rhombohedral Sb2Te3, -1.6% uniaxial strain parallel to [1-100] by optB88-vdW -> average volume per atom 33.4 A^3/atom; vs lab value: unstrained Sb2Te3 (R-3m): volume 31.24 Å³/atom (diffraction)
LaIn2BiS4 (P2/m) by r²SCAN -> average volume per atom 27.8 A^3/atom
Sr2MgSbAs (Cmc2_1, No. 36) by GGA-PBEsol -> average volume per atom 30.6 A^3/atom
CaH2CdO2Cl2 (P3m1, No. 156) by r²SCAN+D4 -> average volume per atom 15.2 A^3/atom
YNi2 (Fd-3m, No. 227) by GGA-PBEsol -> average volume per atom 14.7 A^3/atom; vs lab value: volume 15.04 Å³/atom (diffraction)
WSnO4 (Pnna), +0.5% biaxial strain in the (001) plane by r²SCAN -> average volume per atom 13.9 A^3/atom; vs lab value: unstrained WSnO4 (Pnna): volume 13.65 Å³/atom (diffraction)
In6NP2As3 (P3m1, No. 156), (0001) in-plane biaxial strain of -2% by N12 -> average volume per atom 24.1 A^3/atom
monoclinic BaCO3 (P21/m), at 12 GPa by r²SCAN -> average volume per atom 11.7 A^3/atom; vs lab value: BaCO3 (Pnma) at ambient pressure: volume 15.19 Å³/atom (diffraction)
ZrIn2Al (I4/mmm, No. 139) by TPSS -> average volume per atom 20.5 A^3/atom
Cr5Te (Cmmm, No. 65), at 8 gigapascals by GGA-PBEsol -> average volume per atom 12.2 A^3/atom
SrAgSb (P-6m2, No. 187) by TM -> average volume per atom 28.3 A^3/atom; vs lab value: SrAgSb (P63/mmc): volume 27.93 Å³/atom (diffraction)
Rb3AuCl2 (I4/mmm, No. 139) by PET-OMat-S (machine-learned potential) -> average volume per atom 40.1 A^3/atom
ordered BeSe0.25Te0.75 (P-4m2, No. 115) by mBEEF -> average volume per atom 21.0 A^3/atom
Ti2Rh2AsP (P-4m2) by GGA-PBEsol -> average volume per atom 15.9 A^3/atom
wurtzite CdSe (P63mc) by PBEsol+D3(BJ) -> average volume per atom 27.1 A^3/atom; vs lab value: volume 28.05 Å³/atom (diffraction)
Ti6In2N (Fm-3m, No. 225) by HISS -> average volume per atom 15.8 A^3/atom
ordered RbGaSi0.5Ge0.5 (P-6m2, No. 187) by r²SCAN -> average volume per atom 29.5 A^3/atom
SiTeS (Ima2, No. 46) by HSE06+D3 -> average volume per atom 32.4 A^3/atom
HfW2VC4 (I4/mmm) by GGA-PBEsol -> average volume per atom 10.3 A^3/atom
2Ha-TaSe2, +0.8% uniaxial strain parallel to [1-100] by r²SCAN+D3(BJ) -> average volume per atom 22.4 A^3/atom; vs lab value: unstrained TaSe2 (P63/mmc): volume 21.58 Å³/atom (diffraction)
Mg3ZnS4 (Cmmm) by GGA-PBEsol -> average volume per atom 17.0 A^3/atom
RbAlPH (P6_3mc, No. 186), (0001) in-plane biaxial strain of +1.5% by B3LYP+SOC -> average volume per atom 23.0 A^3/atom
HfTaAg (P4/nmm, No. 129) by SCAN -> average volume per atom 18.3 A^3/atom
Sc2Zn3Ge (R-3m, No. 166) by HSE -> average volume per atom 17.2 A^3/atom
NbPt (P4/mmm, No. 123) by GGA-PBEsol -> average volume per atom 15.8 A^3/atom
HfTi2N2 (Immm, No. 71), at 7.5 gigapascals by HISS -> average volume per atom 11.7 A^3/atom
CdTiWO6 (P312, No. 149) by B3LYP -> average volume per atom 12.5 A^3/atom
FeS (P4/nmm, No. 129), -2% uniaxial strain parallel to [100] by HSE06+D3(BJ) -> average volume per atom 14.7 A^3/atom; vs lab value: unstrained FeS (P4/nmm): volume 17.03 Å³/atom (298 K, diffraction)
AgInTe2 (I-42m, No. 121), (110) in-plane biaxial strain of -0.5% by vdW-DF2 -> average volume per atom 39.6 A^3/atom; vs lab value: unstrained AgInTe2 (I-42d): volume 33.02 Å³/atom (diffraction)
VZn2 (P6/mmm, No. 191) by GGA-PBEsol (remark: not the ground state; doubtful) -> average volume per atom 13.4 A^3/atom
NbGeP (P4/nmm, No. 129) by HSE -> average volume per atom 15.8 A^3/atom
tetragonal GeAs by r²SCAN+rVV10 -> average volume per atom 20.1 A^3/atom